| Formula | Space group | Case | experimental value | Theory | Result |
|---|---|---|---|---|---|
| Co₅NiS₈ | F-43m | - | - | r2SCAN meta-GGA | lattice parameter a 9.276 Å; density 5.075 g/cm3; average nearest-neighbour interatomic distance 2.166 Å |
| InYAl₂N₄ | P3m1 | ε_biax = +1.5% in the (0001) plane | - | DFT (PBEsol) | lattice parameter a 3.421 Å; cell parameter along the c axis 10.78 Å; density 4.767 g/cm3; average nearest-neighbour interatomic distance 1.989 Å; shortest Y–neighbor distance in the first coordination shell 2.140 Å; longest center-to-vertex distance in the Y coordination polyhedron 2.289 Å |
| GeSe | Pmma | - | GeSe (orthorhombic, Pnma): density 5.6 g/cm³ (298 K) | r2SCAN+rVV10 | lattice parameter a 4.164 Å; unit cell dimension b 3.588 Å; cell parameter along the c axis 7.698 Å; density 4.378 g/cm3; average nearest-neighbour interatomic distance 2.375 Å; minimum Ge–neighbor distance d_min 2.375 Å |
| TiPt₂S₂Se₄ | P3m1 | at 0.5 gigapascals | - | r2SCAN+rVV10 | lattice parameter a 3.619 Å; cell parameter along the c axis 16.28 Å; density 7.356 g/cm3; average nearest-neighbour interatomic distance 2.473 Å |
| C₁₀H₆Cl₂N₂O₄ | P-1 | ε_biax = -2% in the (001) plane | C10H6Cl2N2O4 (P-1): a = 4.782, b = 5.826, c = 10.702 Å (single crystal, 150 K, single-crystal X-ray diffraction, on the paper's own axes) | r2SCAN+D3(BJ) | lattice parameter a 4.629 Å; unit cell dimension b 5.730 Å; cell parameter along the c axis 10.59 Å; density 1.792 g/cm3; average nearest-neighbour interatomic distance 1.212 Å; shortest Cl–neighbor distance in the first coordination shell 1.720 Å |
| Ta₂O₅ | Cmmm | - | Ta2O5 (α, tetragonal): density 8.53 g/cm³ (X-ray) | HSE06 hybrid DFT | lattice parameter a 3.836 Å; unit cell dimension b 13.02 Å; cell parameter along the c axis 3.849 Å; density 7.634 g/cm3; average nearest-neighbour interatomic distance 1.931 Å; shortest Ta–neighbor distance in the first coordination shell 1.897 Å |
| CuGeOS | P4/nmm | - | - | r2SCAN+rVV10 | lattice parameter a 3.415 Å; cell parameter along the c axis 12.13 Å; density 4.323 g/cm3; average nearest-neighbour interatomic distance 2.183 Å |
| TaMoAuAl₅ | Pmm2 | ε_biax = +0.5% in the (100) plane | - | r2SCAN meta-GGA | lattice parameter a 3.706 Å; unit cell dimension b 3.829 Å; cell parameter along the c axis 8.799 Å; density 8.097 g/cm3; average nearest-neighbour interatomic distance 2.669 Å; shortest Al–neighbor distance in the first coordination shell 2.664 Å |